Calculated properties

When Mn$_2$BaP$_2$ (space group I4/mmm, no. 139) is calculated with LAK, the elastic constant C33 is 87.7 GPa, the elastic constant C44 is 20.8 GPa and the elastic constant C66 is 36.6 GPa.

We ran LAK on fluorite CaF$_2$ and found that its elastic constant C33 is 176 GPa, its elastic constant C44 is 37.5 GPa and its elastic constant C66 is 37.5 GPa. In experiments on CaF2 (Fm-3m), the C44 is 33.92 GPa (single crystal) and the C66 is 33.8 GPa (fluorite, single crystal).

When Na$_3$Li(SO$_4$)$_2$·6H$_2$O (space group R3c, no. 161) is calculated with r²SCANh, the elastic constant C33 is 58.7 GPa, the elastic constant C44 is 14.7 GPa and the elastic constant C66 is 17.2 GPa.

When CsCl-type CsBr (space group Pm-3m, no. 221) is calculated with r²SCAN0, the elastic constant C33 is 31.3 GPa, the elastic constant C44 is 8.3 GPa and the elastic constant C66 is 8.3 GPa. When CsBr (Pm-3m) is measured, the C44 is 7.49 GPa (cubic, single crystal, 298 K).

When half-Heusler CoTiSb is calculated with GGA-PBEsol, the elastic constant C33 is 287 GPa, the elastic constant C44 is 73.7 GPa and the elastic constant C66 is 73.7 GPa.

We ran revTPSS on TbN (space group Fm-3m) and found that its elastic constant C33 is 350 GPa, its elastic constant C44 is 118 GPa and its elastic constant C66 is 118 GPa.

We ran HSEsol on MnP-type NiSi and found that its elastic constant C33 is 269 GPa, its elastic constant C44 is 137 GPa and its elastic constant C66 is 153 GPa.

When CrLiGe$_2$O$_6$ pyroxene is calculated with LDA, the elastic constant C33 is 173 GPa, the elastic constant C44 is 57.7 GPa and the elastic constant C66 is 62.7 GPa.

We ran r²SCAN0 on cubanite (CuFe2S3) (space group Pnma) and found that its elastic constant C33 is 107 GPa, its elastic constant C44 is 24.2 GPa and its elastic constant C66 is 19.0 GPa.

We ran HSE on spinel Cr$_2$ZnS$_4$ and found that its elastic constant C33 is 144 GPa, its elastic constant C44 is 55.9 GPa and its elastic constant C66 is 55.9 GPa.

When hexagonal close-packed Lu is calculated with vdW-DF2, the elastic constant C33 is 91.4 GPa, the elastic constant C44 is 28.5 GPa and the elastic constant C66 is 29.1 GPa. When it is measured, the C33 is 80.86 GPa (single crystal, ultrasonic), the C44 is 27.34 GPa (hcp, single crystal, 198 K) and the C66 is 27.1 GPa (hcp, single crystal, 300.1 K).

We ran rVV10 on zinc blende CdSe and found that its elastic constant C33 is 55.9 GPa, its elastic constant C44 is 19.5 GPa and its elastic constant C66 is 19.5 GPa.

When Bi$_2$Ge$_3$O$_9$ (space group P6$_3$/m, no. 176) is calculated with revPBE, the elastic constant C33 is 45.3 GPa, the elastic constant C44 is 17.7 GPa and the elastic constant C66 is 33.1 GPa.

We ran rVV10 on Zn$_2$Ca (space group Imma, no. 74) and found that its elastic constant C33 is 69.3 GPa, its elastic constant C44 is 21.2 GPa and its elastic constant C66 is 15.2 GPa.

We ran rev-vdW-DF2 on cubic Y$_2$O$_3$ (space group Ia-3, no. 206) and found that its elastic constant C33 is 214 GPa, its elastic constant C44 is 75.0 GPa and its elastic constant C66 is 75.0 GPa. Measurements on it find a C44 of 74.6 GPa (cubic).

We ran AM05 on AlB2-type TaB2 (space group P6/mmm) and found that its elastic constant C33 is 491 GPa, its elastic constant C44 is 236 GPa and its elastic constant C66 is 246 GPa.